Q: What does DFT (PBE) give for an atomically thin sheet of tungsten selenide (WSe2)?
A: The electron affinity (EA) is 3.51 eV.

Q: What does PET-OMAD-S (machine-learned potential) give for tetragonal yttrium scandium indium nitride (Y2Sc2InN5) (No. 139) ((001) in-plane biaxial strain of -1.6%)?
A: The atomic volume is 12.5 Å3/atom.

Q: What does AM05 give for CsCl-type MgAu (at a pressure of 5 GPa)?
A: The atomic volume is 16.5 Å3/atom.
Experiment gives MgAu (Pm-3m) at ambient pressure a volume of 17.48 Å³/atom (diffraction).

Q: What does optB88-vdW give for trigonal chromium molybdenum nitride (CrMoN2) (No. 164) ((11-20) in-plane biaxial strain of -1.5%) (remark: doubtful)?
A: The computed energy band gap is 0.00 eV.

Q: What does GFN1-xTB (tight binding) give for HfSi5N8 (Pm)?
A: The compression modulus is 163 GPa.

Task: estimate the SCAN result for rhombohedral HfVCN (No. 160).
Answer: computed energy band gap 0.00 eV

Task: estimate the DFT (PBE) result for tetragonal cadmium titanium cobalt carbide (CdTiCo6C2) (No. 123) (remark: doubtful: it includes the strain energy of another functional's geometry).
Answer: formation energy -0.11 eV atom⁻¹

Q: What does DFT (PBEsol) give for Mn3PtAu2Sb3 (P3m1) (on the lattice of Mn3PtNi2Sb3)?
A: The computed energy band gap is 0.00 eV.